DFT results

Calculations on ordered In0.1Ga0.5Al0.4P0.6Sb0.4 (space group C2) with DFT-HSE06 yield a ρ of 4.283 g cm⁻³, a mean nearest-neighbour (NN) spacing of 2.476 Å, a unit-cell edge length a of 5.782 Å, a b of 28.86 Å, a length of lattice vector c of 5.782 Å and a lattice parameter β (conventional cell) of 90.02 degrees. With DFT-r2SCAN, we obtain for a neutral S vacancy (site 2 of 4) in CdZn5S4Te2 (space group P3m1) (36-atom cell, from the pure elements) an E_f of 4.04 eV. Calculations on Ag2In2GeO6(010) surface (space group C2/m) (9.5 Å film) with DFT-PBEsol yield an electron affinity (EA) of 4.30 eV. With HISS, we obtain for the (0001) surface of Cu2Sn3 (space group R-3c) (7.9 Å film) (remark: doubtful: it includes the strain energy of another functional's geometry) a specific surface energy of 0.88 J/m2. Calculations on Mo on the Bi site (Mo_Bi) (6-fold site) in β-BiNbO4 (1 in 4) with r2SCAN+D3(BJ)-ATM yield a total spin magnetic moment of the cell of 3 Bohr magnetons and a maximum local spin moment of 1.859 Bohr magnetons. Calculations on Ca2MgCu4(101) surface (space group I4/mcm) (6.0 Å film) with DFT-r2SCAN (remark: doubtful) yield a near-Fermi-level density of states (DOS, window half-width ≈ 0.2 eV) of 0.374 states/eV per atom. With HISS, we obtain for Hf on the U site (Hf_U) in hexagonal U3O8 (11.1% Hf) (remark: doubtful: the cell isn't fully relaxed) a calculated largest gap near E_F of 2.342 eV, a calculated energy separation between the highest filled and lowest empty states of 0.118 eV, a total spin magnetic moment of the cell of 4 Bohr magnetons and a maximum local spin moment of 0.837 Bohr magnetons. In experiments on U3O8 (Amm2), the band gap is 1.89 eV (film, UV-vis spectroscopy). With DFT (LDA), we obtain for a 2D sheet of HfTiSnS6 (space group Cm) (3 layers) an effective mass of electrons of 0.56 m₀. With DFT-r2SCAN, we obtain for Rh3Cu3Ag (space group Cmcm) a calculated band gap of 0.00 eV. Calculations on Ba2Ca2SbBiS (space group I4mm) with rev-vdW-DF2 yield a calculated minimum vertical band gap of 0.520 eV. With DFT-HSE06, we obtain for a (110) surface slab of YPd2Sn (about 7 Å thick) a calculated band gap of 0.00 eV. Calculations on In on the Ga site (In_Ga) in Hf2GaC (space group P6_3/mmc) (1 in 8) with HISS yield a near-Fermi-level density of states (DOS, window half-width ≈ 0.4 eV) of 0.225 states/eV per atom.